Computed values

At the r2SCAN+rVV10 level, rhombohedral In5NaS8(10-11) surface (R-3m) (remark: may be polar) shows a surface energy of 1.0 J/m2. At the strained cells' levels (r2SCAN, without spin-orbit coupling) level, orthorhombic Hg2MgTe3 (Imm2) (temperature: 600, bands: hse06, carriers: electrons, doping: 19) shows an electrons' deformation potential of 4.8 eV. According to r2SCAN+rVV10, tetragonal In4Pd(001) surface (P4/nbm) has a work function of 3.8 eV. At the r2SCAN+rVV10 level, triclinic Na5P3O10·6H2O (P-1) (remark: without LO-TO splitting) shows a highest zone-center phonon of 3811 cm-1. According to HSE06, tetragonal AgGaHg2Te4 (I-42m) has a calculated band gap of 0.6 eV. According to r2SCAN, hexagonal Mg2Ni3Zn (P63/mmc) has a calculated band gap of 0.0 eV. At the r2SCAN level, the (201) surface of Fe5Pt (Cmmm) shows a surface energy of 2.5 J/m2. At the r2SCAN+rVV10 level, tetragonal lanthanum vanadate shows a bulk modulus of 120 GPa. In the lab, LaVO4 (I41/amd) shows a bulk modulus of 93 GPa (nanostructure, high-pressure XRD). At the r2SCAN level, orthorhombic NTi3Zn (Cmcm) shows a phonon-limited resistivity at 300 K along the best direction of 23.82 μΩ cm. According to r2SCAN, Ca5Ge3F (I4/mcm) has a magnetic moment of 0.1 μB/atom. At the derived from AMSET without the carriers' screening of phonons (r2SCAN's bands fitted to HSE06's, with spin-orbit coupling), and from the phonons' Boltzmann equation (r2SCAN+rVV10) level, rhombohedral AlCdSSb (R3m) shows a peak figure of merit with electrons at 900 K for the lattice scaled from 300 K of 0.219. At the Boltzmann equation in r2SCAN level, rhombohedral GaInO6Zn3 (R3m) shows a share of the lattice thermal conductivity that is tunnelling between modes at 300 K by the Boltzmann equation in r2SCAN of 1.00 %, a ratio of the best direction's lattice thermal conductivity to the worst's at 300 K by the Boltzmann equation in r2SCAN of 1.94, a lattice thermal conductivity in its worst direction at 300 K by the Boltzmann equation in r2SCAN of 14.35 W/(m K), a mean width of the phonons, as a share of their frequency, at 300 K by the Boltzmann equation in r2SCAN of 1.20 %, a mean lattice thermal conductivity at 300 K by the Boltzmann equation in r2SCAN of 23.37 W/(m K) and a mean lattice thermal conductivity in r2SCAN at 300 K in grains of 20 nm of 5.77 W/(m K). At the Eliashberg theory (on r2SCAN's linear response, with PBEsol's spin-orbit correction) level, trigonal CaTe3Y2 (P-3m1) shows a Sommerfeld coefficient γ in r2SCAN, with any correction for spin-orbit coupling of 8.91 mJ/(mol K²), a superconducting temperature by anisotropic Eliashberg theory in r2SCAN, with any correction for spin-orbit coupling of 1.5 K, an electron-phonon coupling λ of 0.53, a superconducting temperature by isotropic Eliashberg theory in r2SCAN, with any correction for spin-orbit coupling of 0.8 K, a London penetration depth without defects in r2SCAN, with any correction for spin-orbit coupling of 83 nm and a coherence length without defects in r2SCAN, with any correction for spin-orbit coupling of 523 nm. At the r2SCAN level, NaSrLaF6 (P3) shows a shear modulus of 37 GPa and a Young's modulus of 95 GPa. According to r2SCAN, monoclinic Cl2Nd2O7Ta2 (C2/m) has a lattice thermal conductivity along a at 300 K by the Boltzmann equation in r2SCAN of 4.38 W/(m K), a lattice thermal conductivity along b at 300 K by the Boltzmann equation in r2SCAN of 10.80 W/(m K), a lattice thermal conductivity along c at 300 K by the Boltzmann equation in r2SCAN of 4.45 W/(m K), a free path beyond which half of the heat is carried at 300 K by the Boltzmann equation in r2SCAN of 28.0 nm, a mean lattice thermal conductivity with one isotope of each element at 300 K by the Boltzmann equation in r2SCAN of 6.48 W/(m K) and a share of the heat-carrying phonons' scattering that is by four-phonon collisions at 300 K by the Boltzmann equation in r2SCAN of 5.0 %. At the r2SCAN level, orthorhombic IrLaSr (Pnma) shows a bulk modulus of 45 GPa. At the r2SCAN, for the best-conducting or the mean polarisation level, monoclinic Ba6O42Ta9Ti7 (Cm) shows an energy of the lowest plasmon for the best-conducting or the mean polarisation of 0.62 eV. According to r2SCAN, gadolinium aluminate perovskite (remark: without LO-TO splitting) has a highest zone-center phonon of 748 cm-1. At the r2SCAN level, orthorhombic PZn (Pbca) shows a lattice thermal conductivity along a at 300 K by the Boltzmann equation in r2SCAN of 4.44 W/(m K), a lattice thermal conductivity along b at 300 K by the Boltzmann equation in r2SCAN of 5.84 W/(m K), a lattice thermal conductivity along c at 300 K by the Boltzmann equation in r2SCAN of 5.13 W/(m K), a free path beyond which half of the heat is carried at 300 K by the Boltzmann equation in r2SCAN of 110.3 nm, a mean lattice thermal conductivity with one isotope of each element at 300 K by the Boltzmann equation in r2SCAN of 5.21 W/(m K) and a share of the heat-carrying phonons' scattering that is by four-phonon collisions at 300 K by the Boltzmann equation in r2SCAN of 10.0 %. According to r2SCAN, monoclinic O9V3Y(10-1) surface (P21/m) has a surface energy of 0.5 J/m2. At the r2SCAN0 level, monoclinic barium disilicate shows a volume of 15 Å³/atom. Measurements on BaSi2O5 (C2/c) find a volume of 15.19 Å³/atom (diffraction). At the r2SCAN level, tetragonal Al2BeS4(110) surface (I-42m) shows a surface energy of 0.7 J/m2. At the r2SCAN level, B33 HfNi (Cmcm) shows a magnetic moment of 0.0 μB/atom. At the r2SCAN0 level, HfF4 (P42/m) shows a calculated band gap of 9.6 eV. At the r2SCAN level, monoclinic Cl2FSb (P21/c) shows a calculated band gap of 4.0 eV. According to r2SCAN, hexagonal BMn6Si2(21-31) surface (P-62m) has a surface energy of 2.1 J/m2. At the r2SCAN level, tetragonal Nb2O6SrTi2 (P4/mmm) shows a density of 5.75 g/cm³, an energy above competing phases of 28 meV/atom, a cohesive energy of 6.60 eV/atom and a states at Fermi level of 0.15 per eV per atom. According to PET-MAD, by classical dynamics at 300 K, tetragonal OSc2 (I41/amd) (temperature: 1600) has a linear thermal expansion at 300 K in dynamics under a universal potential of 13.1 10⁻⁶/K. According to an optimally tuned hybrid with spin-orbit coupling, TlCaPO4·6H2O (Pmn21) has a calculated band gap of 7.3 eV. According to r2SCAN, tetragonal Cu3La4Sb8(100) surface (I-42m) has a surface energy of 0.8 J/m2. At the r2SCAN+rVV10 level, orthorhombic ordered CdTe0.75S0.25 (Pmm2) shows a shear modulus of 14 GPa and a Young's modulus of 38 GPa. According to r2SCAN+U with independent particles and HSE06's gap, delafossite cuprous ferrite (gap: HSE06, wavelength: 589, thickness: 50) has an absorption coefficient at 589 nm of 9.75 per μm, a limiting solar efficiency of a film 50 nm thick of 13.3 % and an electronic permittivity by independent particles of 6.25.